First-principles data

We ran GGA-PBE on ST12 Ge(001) surface (7.1 Å film with H-terminated surfaces) and found that its electron affinity χ is 3.75 eV.
We ran GGA-PBEsol on Zn3Hg2MgO6 (space group C2) and found that its average nearest-neighbor distance around Mg (CN = 4) is 1.986 Å and its average nearest-neighbor distance around Hg (CN = 4) is 2.248 Å.
When MoWNb(010) surface (space group Fmm2) (4.5 Å thick film) is calculated with GGA-PBEsol, the surface energy σ is 3.00 J m⁻².
We ran HSE on rock-salt NaI(110) surface (9.1 Å thick film) and found that its calculated energy band gap is 4.28 eV. Measurements on bulk NaI (Fm-3m) find a band gap of 5.8 eV.
When Zn4Li4AsP3 (space group P-43m) is calculated with PET-OMAD-S (machine-learned potential), the Voigt–Reuss–Hill shear modulus is 49.86 GPa, the Hill Young's modulus E_H is 119.1 GPa, the highest zone-center phonon frequency of the computed cell is 399.5 1/cm, the LiZnAs–LiZnP mixing energy (F-43m endmembers as reference) is 3.752 meV/atom, the Voigt-Reuss-Hill Poisson ratio ν_VRH is 0.194 and the polycrystalline longitudinal sound velocity is 5.697 km/s.
When a (110) surface slab of TiO2 (about 10 Å thick, with selenium in place of the outermost oxygen) is calculated with GGA-PBE, the maximum site-projected spin moment is 0.335 μB.
When the (11-20) surface of TaNbCN (space group R3m) (9.5 Å film) is calculated with GGA-PBE, the work function Φ is 3.85 eV.
When ordered Al1.5In0.5O3 (space group Pc) is calculated with SevenNet-0 (machine-learned potential), the mean atomic volume is 9.4 Å^3/atom.
We ran GGA-PBE on O substituting for N in BaSrNBr (space group R3m) (1 in 7) (remark: doubtful: it includes the strain energy of another functional's geometry) and found that its substitution energy is -3.16 eV.
When ordered GaSe0.75S0.25 (space group P3m1) ((0001) biaxial strain, ε_∥ = -2.4%) is calculated with PBE+D3(BJ), the a-axis lattice constant is 3.639 Å and the lattice parameter c is 16.03 Å.
When the neutral F vacancy (V(F)) in TaTeF2 (space group P4/mmm) (periodic cell with 32 atoms) is calculated with rev-vdW-DF2, the D(E) averaged from about 0.4 eV below to about 0.4 eV above E_F is 0.516 states/eV per atom.
When substitutional La on the Hf site (La(Hf)) (site 3 of 3) in HfSiC2 (space group P3m1) (site fraction 1/12) is calculated with GGA-PBEsol, the substitution energy is 2.82 eV.
When substitutional Sn on the Ga site (Sn(Ga)) in GaIn2Sb3 (space group Cm) (site fraction 1/5) is calculated with r²SCAN, the a-axis lattice constant is 7.899 Å, the unit-cell parameter b is 13.70 Å, the lattice parameter c is 4.582 Å, the average bond length at the dopant site (4 nearest neighbors) is 2.863 Å and the relative change in volume per atom is 2.631 %.
When theta-Al2O3(110) surface (5.7 Å thick film) is calculated with GGA-PBE, the ionization potential is 7.13 eV.
We ran PBE+D3 on Zn substituting for Al in AlBN2 (space group P-4m2) (1 in 8) (remark: doubtful) and found that its net spin magnetic moment per cell is 0.993 μB.
When CaZrO3 (space group P3m1) is calculated with GGA-PBEsol (remark: doubtful: it includes the strain energy of another functional's geometry), the formation energy is -3.28 eV per atom. Experimentally, CaZrO3 (Pnma) has a formation enthalpy of -1776 kJ/mol, or -3.682 eV/atom (powder, 298.15 K, hydrofluoric acid solution calorimetry).